First-principles data

formula, symmetry, system, functional, result, experimental value
trigonal MoSiC2, P3m1, -, DFT (LDA), density of states N(E) averaged over approximately E_F ± 0.2 eV 0.418 states/eV per atom, -
In2GaSeS3, P3m1, -, r2SCAN+rVV10, density of states N(E) averaged over approximately E_F ± 0.2 eV 0.418 states/eV per atom, -
orthorhombic PdPt, Imm2, lattice fixed to that of NiPt, DFT-PBEsol, density of states N(E) averaged over approximately E_F ± 0.2 eV 1.461 states/eV per atom, -
γ-TiCu, P4/nmm, -, DFT-PBEsol, density of states N(E) averaged over approximately E_F ± 0.2 eV 0.598 states/eV per atom; Fermi-surface average of v_F 3.828 10⁵ m/s, -
tetragonal HgPb2, I4/mcm, lattice fixed to that of RhPb2, optB86b-vdW, density of states N(E) averaged over approximately E_F ± 0.2 eV 0.376 states/eV per atom, -
trigonal AlNbTe2, P-3m1, -, DFT-PBE, density of states N(E) averaged over approximately E_F ± 0.2 eV 0.387 states/eV per atom; Fermi-surface average of v_F 3.737 10⁵ m/s, -
rock-salt InSb, Fm-3m, -, DFT (LDA), density of states N(E) averaged over approximately E_F ± 0.2 eV 0.607 states/eV per atom; Fermi-surface average of v_F 10.22 10⁵ m/s; G_H 18.35 GPa; Hill Young's modulus E_H 49.96 GPa; elastic stiffness c11 130.0 GPa; elastic stiffness c12 25.19 GPa, "InSb (F-43m): shear modulus 22.1 GPa (isotropic average of measured elastic constants); InSb (zincblende, F-43m): Young's modulus 61.9 GPa (isotropic polycrystal average)"
hexagonal HfTiN2, P-6m2, lattice fixed to that of HfZrN2, optB88-vdW, density of states N(E) averaged over approximately E_F ± 0.2 eV 0.328 states/eV per atom, -
ZrSeTe, -, "two-dimensional crystal, in-plane uniaxial ε = +1.6%, ⊥ shortest lattice translation", DFT-PBE, density of states N(E) averaged over approximately E_F ± 0.2 eV 0.247 states/eV per atom, -
rhombohedral PbSi4C3Ge2, R3m, under 8 GPa pressure, DFT-r2SCAN, density of states N(E) averaged over approximately E_F ± 0.2 eV 0.159 states/eV per atom, -
rhombohedral Li2Ta2O3Te3, R3, -, DFT-PBEsol, density of states N(E) averaged over approximately E_F ± 0.2 eV 0.443 states/eV per atom, -
hexagonal GaSe, P6_3/mmc, -, WC+SOC, density of states N(E) averaged over approximately E_F ± 0.2 eV 0.304 states/eV per atom, -
hexagonal NbWS4, P-6m2, -, optB88-vdW, density of states N(E) averaged over approximately E_F ± 0.2 eV 0.454 states/eV per atom, -
monoclinic ScVMo2, P2/m, -, DFT-PBEsol, density of states N(E) averaged over approximately E_F ± 0.2 eV 1.004 states/eV per atom; Fermi-surface average of v_F 3.812 10⁵ m/s; G_H 51.72 GPa; Hill Young's modulus E_H 141.2 GPa; Poisson's ratio ν_H in the Hill approximation 0.365; longitudinal wave speed c_L in a polycrystal 5.643 km s⁻¹, -
tetragonal Sr2TiFeO6, P4/mmm, lattice fixed to that of Sr2RuFeO6, rVV10, density of states N(E) averaged over approximately E_F ± 0.2 eV 0.210 states/eV per atom; spin polarization near E_F -55.37 %; maximum local spin moment 2.713 μ_B, -
hexagonal LaPt5, P6/mmm, +3% (0001) biaxial strain, DFT-PBE, density of states N(E) averaged over approximately E_F ± 0.2 eV 0.680 states/eV per atom; strain energy per atom 31.07 meV atom⁻¹; average in-plane stress (σ_xx + σ_yy)/2 (tensile > 0) 7.764 GPa, -